First-principles data

formula & space group & experiment & theory & result \\
\hline
molybdenum iron boride & P4/mbm & volume = 10.60 Å³/atom (diffraction) & r2SCAN meta-GGA & volume per atom 10.5 Å³ per atom \\
CsAlTiO$_{4}$ & Pna2$_{1}$ & - & r2SCAN meta-GGA & magnetic moment 0.00 μB/atom \\